{"formula": "ordered Si₀.₅Ge₀.₂₅Sn₀.₂₅", "sg": "P4̄m2", "case": "(001) in-plane biaxial strain of -1%", "xc": "GGA-PBEsol", "elastic constant C44 [GPa]": 55.72, "energy relative to the unstrained cell [meV/atom]": 1.875, "mean in-plane stress, positive in tension [GPa]": -1.255, "Poisson's ratio (Hill average)": 0.241, "longitudinal speed of sound in a polycrystal [km/s]": 5.576, "transverse speed of sound in a polycrystal [km/s]": 3.259}
{"formula": "PbSb2O6", "sg": "P-31m", "xc": "PET-OMAD-S (machine-learned potential)", "elastic constant C44 [GPa]": 36.63, "Poisson's ratio (Hill average)": 0.308, "longitudinal speed of sound in a polycrystal [km/s]": 4.738, "transverse speed of sound in a polycrystal [km/s]": 2.494, "elastic Debye temperature [K]": 338.6}
{"formula": "CaMg₂Bi₂", "sg": "P3̄m1", "case": "at a pressure of 2 GPa", "xc": "PET-OMAD-S (machine-learned potential)", "elastic constant C44 [GPa]": 30.60, "Poisson's ratio (Hill average)": 0.255, "longitudinal speed of sound in a polycrystal [km/s]": 3.688, "transverse speed of sound in a polycrystal [km/s]": 2.115, "elastic Debye temperature [K]": 230.3}
{"formula": "B₂NAs", "sg": "P4̄m2", "case": "(001) in-plane biaxial strain of -2%", "xc": "GGA-PBEsol", "elastic constant C44 [GPa]": 212.2, "energy relative to the unstrained cell [meV/atom]": 11.06, "mean in-plane stress, positive in tension [GPa]": -9.534, "Poisson's ratio (Hill average)": 0.188, "longitudinal speed of sound in a polycrystal [km/s]": 9.760, "transverse speed of sound in a polycrystal [km/s]": 6.049}
{"formula": "AgAl", "sg": "P3̄m1", "xc": "PET-OMAD-S (machine-learned potential)", "elastic constant C44 [GPa]": 10.45, "Poisson's ratio (Hill average)": 0.407, "longitudinal speed of sound in a polycrystal [km/s]": 4.263, "transverse speed of sound in a polycrystal [km/s]": 1.685, "elastic Debye temperature [K]": 224.4}
{"formula": "ordered HgSe₀.₅Te₀.₅", "sg": "R3m", "xc": "GGA-PBEsol", "elastic constant C44 [GPa]": 11.99, "Poisson's ratio (Hill average)": 0.363, "longitudinal speed of sound in a polycrystal [km/s]": 2.843, "transverse speed of sound in a polycrystal [km/s]": 1.318, "elastic Debye temperature [K]": 139.5}
{"formula": "VMoC", "sg": "R3m", "xc": "GGA-PBEsol", "elastic constant C44 [GPa]": 0.43}
{"formula": "TiNiGe half-Heusler", "xc": "GGA-PBEsol", "elastic constant C44 [GPa]": 99.85, "Poisson's ratio (Hill average)": 0.263, "longitudinal speed of sound in a polycrystal [km/s]": 6.420, "transverse speed of sound in a polycrystal [km/s]": 3.643, "elastic Debye temperature [K]": 493.8}
{"formula": "TiAl₂", "sg": "Fm3̄m", "xc": "GGA-PBEsol", "elastic constant C44 [GPa]": 7.35, "Poisson's ratio (Hill average)": 0.449, "longitudinal speed of sound in a polycrystal [km/s]": 5.441, "transverse speed of sound in a polycrystal [km/s]": 1.663, "elastic Debye temperature [K]": 210.1}
{"formula": "rutile SnO₂", "case": "rutile-type starting structure", "lab value": "C44 103 GPa (single crystal, ultrasonic pulse superposition), Poisson's ratio 0.29 (298 K)", "xc": "PET-OMAD-S (machine-learned potential)", "elastic constant C44 [GPa]": 87.45, "Poisson's ratio (Hill average)": 0.348}
{"formula": "zinc blende GaP", "sg": "F4̄3m", "case": "at a pressure of 1 GPa", "lab value": "GaP (F-43m) at ambient pressure: C44 71.6 GPa (293 K), Poisson's ratio 0.305 (298 K), longitudinal speed of sound 6.32 km/s (298 K), transverse speed of sound 3.75 km/s, Debye temperature 446 K (300 K)", "xc": "GGA-PBEsol", "elastic constant C44 [GPa]": 68.26, "Poisson's ratio (Hill average)": 0.251, "longitudinal speed of sound in a polycrystal [km/s]": 6.180, "transverse speed of sound in a polycrystal [km/s]": 3.566, "elastic Debye temperature [K]": 435.1}
{"formula": "graphite (C)", "sg": "P6₃/mmc", "case": "(0001) in-plane biaxial strain of +1.2%", "lab value": "unstrained C (graphite, P63/mmc): C44 3.9 GPa (single crystal, basal-plane shear modulus), Poisson's ratio 0.31 (polycrystal, 298 K, isotropic graphite, extrapolated to zero porosity)", "xc": "rev-vdW-DF2", "elastic constant C44 [GPa]": 12.55, "energy relative to the unstrained cell [meV/atom]": 8.757, "mean in-plane stress, positive in tension [GPa]": 14.15, "Poisson's ratio (Hill average)": 0.172}